Calculated properties

DFT-PBEsol run on TaO(PO4) in P4/nmm, #129 finished: cell volume per atom = 11.9 A^3/atom; vs expt.: TaO(PO4) (P21/c): volume 14.08 Å³/atom (diffraction)
DFT (r2SCAN) run on Ca-Ni-Al compound Ca2Ni2Al in C2/c, #15 finished: ΔH_f = -0.29 eV atom⁻¹
r2SCAN+rVV10 run on lead tin telluride PbSnTe2 in R-3m, #166 finished: ΔH_f = -0.38 eV atom⁻¹
DFT (r2SCAN) run on YAlSi in Cmcm finished: ΔH_f = -0.67 eV atom⁻¹
the study of a defect (r2SCAN, against HSE06's band edges, with one trapped carrier's self-interaction removed) run on zinc-blende SiC, substitutional Sc on the Si site finished: defect formation energy at mid-gap under the most favorable growth conditions = 3.36 eV, photon energy ħω_max at the maximum of the defect emission band = 1.12 eV, classical capture barrier = 0.83 eV
DFT (r2SCAN) run on ThCoSn in Pnma finished: cell volume per atom = 22.2 A^3/atom
DFT (r2SCAN) run on platinum antimonide Pt3Sb in Pm-3m, #221 finished: cell volume per atom = 16.7 A^3/atom
DFT (r2SCAN) run on rhenium aluminum silicide ReAlSi in I41/amd, #141 finished: cell volume per atom = 13.4 A^3/atom
VASP (PBEsol with hybrid band edges) run on GaSe, doped with 10^18 cm⁻³ Zn, grown at 450 °C with anion share 0.9 finished: base-10 logarithm of the hole concentration per cm³ = 15.64, thermal ionisation energy of the acceptor = 0.239 eV, log10 of the compensating charge concentration in cm⁻³ = 17.22, log10 of the solubility limit in cm⁻³ = 15.81, thermodynamic supersaturation = 0.515 eV
hybrid DFT (HSE06) run on Mg4TeSe2S in P-4m2, #115 finished: computed energy gap = 2.86 eV
hybrid DFT (HSE06) run on mercury zinc fluoride HgZn2F6 in Pbcn, #60 finished: computed lowest direct bandgap = 4.31 eV
PET-MAD, on a structure that it relaxed and DFT didn't run on Er-Ni-In compound ErNiIn2 in Cmcm, #63, (010) surface finished: MLIP adsorption energy E_ads of C at the MLIP-relaxed geometry = 2.34 eV, CH3 adsorption energy from relaxation with a machine-learned potential = 0.31 eV, ΔE_C* − ΔE_CH3* (ML potential, structure optimized with the same potential) = 2.04 eV